First-principles data

With HISS, we obtain for the (010) orthorhombic W7Ag surface (Cmmm) (thickness t = 8.9 Å) a calculated E_gap of 0.00 eV.
With r2SCAN+D4, we obtain for a neutral vacancy on the bromine sublattice (VBr) (4-fold site) in rhombohedral KBr3 (R-3m) (32-site supercell, μ_Br at the Br-rich limit) (remark: doubtful: it includes the strain energy of another functional's geometry) a defect formation enthalpy ΔH_f of 1.36 eV.
Calculations on tetragonal ZrIn2Ga (I4/mmm) with PBEsol (remark: without LO-TO splitting) yield a top zone-centre optical mode of 192 cm-1.
With PBEsol, we obtain for strontium-site zirconium (ZrSr) (4-fold site) in tetragonal Sr3Mg2 (P4/mbm) (1 in every 18 substituted) (remark: doubtful) a substitution energy E_sub of 2.11 eV.
With PBEsol+SOC, we obtain for the (100) tetragonal PuMn2Si2 surface (I4/mmm) (thickness t = 5.7 Å) (remark: doubtful: the run may have ended in a false, metastable or unconverged electronic or spin state) a magnetic moment per atom of 1.48 μB/atom.
Calculations on AgCuF6 (R-3) with PBEsol yield a formation energy of -1.18 eV atom⁻¹.
With PBEsol, we obtain for the (100) tetragonal UIr2Ge2 surface (P4/nmm) (thickness t = 4.1 Å) (remark: not the ground state) an electronic density of states near the Fermi level (within about 0.2 eV) of 1.409 states/eV per atom and a DOS spin polarization near E_F of 61.34 %.
With HSE06, we obtain for tantalum-site niobium (Nb_Ta) in orthorhombic TaVO5 (Pnma) (1 in every 4 substituted) a calculated widest band gap in the vicinity of the Fermi level of 3.417 eV and a calculated occupied-unoccupied gap of 3.417 eV.
Calculations on a neutral selenium-on-tungsten antisite defect (SeW) (site 2 of 2) in hexagonal NbW3S6Se2 (P-6m2) (36-atom simulation cell) with rev-vdW-DF2 yield an electronic density of states near the Fermi level (within about 0.4 eV) of 0.297 states/eV per atom.
Calculations on the (10-10) surface of Sc6ZnBi2 (P-62m) (13.5 Å film) with r2SCAN+D3(BJ)-ATM+SOC yield an E_vac − E_F of 3.38 eV.
Calculations on a neutral vacancy on the niobium sublattice (VNb) in rhombohedral Ta6Nb (R-3) (35-site supercell, μ_Ta at the Ta-rich limit) with HSE06 (remark: doubtful: it includes the strain energy of another functional's geometry) yield a defect formation enthalpy ΔH_f of 3.11 eV.
Calculations on HfZrTaSe6 (Cm) with r2SCAN+D3(BJ) yield a density of 7.081 g/cm^3, a mean nearest-neighbor separation of 2.625 Å, a cell parameter a of 13.97 Å, a unit-cell parameter b of 3.659 Å, a unit-cell edge length c of 8.882 Å and a conventional unit cell angle β of 107.2 °.
With MACE-MPA-0 (machine-learned potential), we obtain for NaLiMnBr2Cl2 (Pm) a mean atomic volume of 25.2 A^3/atom.
Calculations on Br substituting for S (5-fold site) in Mn2SnS4 (Cmmm) (1 in 16) with mBEEF (remark: doubtful) yield a total spin magnetic moment of the cell of 0.000 μ_B and a maximum site-projected spin moment of 4.398 μ_B.
With r2SCAN+SOC, we obtain for tetragonal CaRhN (P4/mmm) a mean atomic volume of 16.1 A^3/atom.
Calculations on germanium-site arsenic (AsGe) (next to 3 Ge, 5 Mo and 2 Si) in monoclinic Mo3Ge4Si2 (C2/m) (1 in every 12 substituted) with r²SCAN yield a cell parameter a of 8.709 Å, a unit-cell parameter b of 3.283 Å, a unit-cell edge length c of 9.863 Å, an average distance from the dopant site to its 10 nearest neighbors of 2.706 Å and a relative change in mean atomic volume of 0.262 %.
With HSE06, we obtain for niobium-site bismuth (BiNb) (next to 5 Au and 9 Nb) in tetragonal Nb3Au2 (I4/mmm) (1 in every 15 substituted) an electronic density of states near the Fermi level (within about 0.4 eV) of 0.492 states/eV per atom.
With PBEsol, we obtain for the (10-10) D019 Fe3Ga surface (thickness t = 13.2 Å) an E_vac − E_F of 4.76 eV.
With PBEsol, we obtain for cobalt-site manganese (MnCo) in tetragonal CoAgAl2 (I-4m2) (1 in every 9 substituted) a cell parameter a of 3.664 Å, a unit-cell edge length c of 8.166 Å, an average distance from the dopant site to its 12 nearest neighbors of 2.723 Å and a relative change in mean atomic volume of 0.753 %.
With r2SCAN+rVV10, we obtain for tetragonal Nb2FePtSn2 (I-42d) an orientationally averaged effective hole mass (harmonic average) of 1.073 mₑ.
With PET-OMat-S (machine-learned potential), we obtain for tetragonal ZrTiCoPd (P4mm) a polycrystalline shear modulus in the Voigt-Reuss-Hill approximation of 29.92 GPa, a Young's modulus (Voigt–Reuss–Hill average) of 84.02 GPa, a C11 of 163.4 GPa, a C12 of 141.7 GPa, a C13 of 122.5 GPa and a C33 of 215.6 GPa.
With r²SCAN, we obtain for Al substituting for Fe (8-fold site) in Fe5Ge3 (P63/mcm) (1 in 20) an electronic density of states near the Fermi level (within about 0.4 eV) of 0.592 states/eV per atom, a DOS spin polarization near E_F of -41.99 %, a total spin magnetic moment of the cell of 45.27 μ_B and a maximum site-projected spin moment of 2.849 μ_B.
Calculations on tin-site manganese (MnSn) in tetragonal Sr2SnO4 (P42/ncm) (1 in every 4 substituted) with DD-RSH-CAM yield a calculated widest band gap in the vicinity of the Fermi level of 4.522 eV, a calculated occupied-unoccupied gap of 4.522 eV, a total spin magnetic moment of the cell of 3 μ_B and a maximum site-projected spin moment of 3.031 μ_B. When undoped Sr2SnO4 (Cmce) is measured, the optical gap is 4.6 eV (roughly, at an unstated temperature, by optical absorption).
Calculations on chalcopyrite AgGaSe2 (I-42d) with evGW0@PBEsol yield a calculated widest band gap in the vicinity of the Fermi level of 1.058 eV and a calculated occupied-unoccupied gap of 1.058 eV. As measured, AgGaSe2 (I-42d) has a band gap of 1.8 eV (powder, optical band gap).